Simulation summary

orthorhombic TaW (No. 65) was studied in PBE, where its lattice constant a equals 3.242 Å, its lattice constant b equals 4.622 Å, its lattice constant c equals 4.549 Å, its density equals 17.77 g/cm³, its mean distance to the nearest neighbour equals 2.793 Å and its shortest distance from W to its first shell of neighbours equals 2.793 Å.
tetragonal strontium acetylide (-1.5% uniaxial strain along [110]) was studied in PBEsol, where its lowest optical phonon at the zone centre (negative if imaginary) equals 190.5 cm⁻¹.
Within SevenNet-l3i5 (machine-learned potential), orthorhombic Mn3Fe9Co4 (No. 47) is found to have a volume of 11.4 Å³/atom.
tetragonal LaSc2S4I (No. 123) was studied in LDA, where its energy of formation equals -1.96 eV/atom.
O3-type sodium thiochromite (No. 166) was studied in LDA, where its largest spin moment on one atom equals 3.064 μB. Experimentally, NaCrS2 (R-3m) has an ordered moment of 2.48 μB (for Cr, powder neutron diffraction).
trigonal ordered VS0.5Se1.5 (No. 156) was studied in LDA, where its density of states within about 0.2 eV of the Fermi level equals 1.003 states/eV per atom, its spin polarisation near the Fermi level equals -7.32 % and its largest spin moment on one atom equals 0.217 μB.
orthorhombic niobyl phosphate (No. 62) (+1% uniaxial strain along [100]) was studied in PBEsol (remark: doubtful), where its hole mass (harmonic mean over directions) equals 1.886 m_e.
tetragonal strontium bromoiodide (No. 129) (at 0.5 GPa) was studied in HSE06+D3(BJ), where its calculated smallest direct gap equals 4.210 eV. In experiments on SrIBr (Pnma) at ambient pressure, the optical gap is 5.7 eV (78 K).
orthorhombic ordered Sn0.5Si0.5O2 (No. 65) (+2% biaxial strain in the (001) plane) was studied in PBEsol (remark: without LO-TO splitting), where its top optical phonon equals 787 cm-1.
Within r2SCAN, trigonal ScInAlN3 (No. 164) (P-3m1 order with 17% unlike pairs) is found to have an energy of formation of -1.07 eV/atom.
Within LDA, trigonal TaWSSe3 (No. 156) (+2.25% biaxial strain in the (0001) plane, other dimensions held) is found to have a density of states within about 0.2 eV of the Fermi level of 0.443 states/eV per atom.
Within r2SCAN, tetragonal MnNi6Al (No. 123) (remark: doubtful: it includes the strain energy of another functional's geometry) is found to have an energy of formation of -0.31 eV/atom.
orthorhombic RbScHf2O6 (No. 38) (at 7.5 GPa) was studied in r2SCAN, where its volume equals 13.2 Å³/atom.
C11b tungsten silicide (-1.6% biaxial strain in the (001) plane) was studied in MACE-MPA-0 (machine-learned potential), where its lowest optical phonon at the zone centre (negative if imaginary) equals 261.6 cm⁻¹.
cubic CaCdCo4O8 (No. 216) was studied in MACE-MPA-0 (machine-learned potential), where its volume equals 11.2 Å³/atom.
Within PBEsol, wurtzite GaAs (P63mc) (remark: without LO-TO splitting) is found to have a top optical phonon of 264 cm-1. Measurements on GaAs (P63mc) find a highest zone-centre phonon of 267 cm⁻¹ (nanostructure, Raman scattering at room temperature).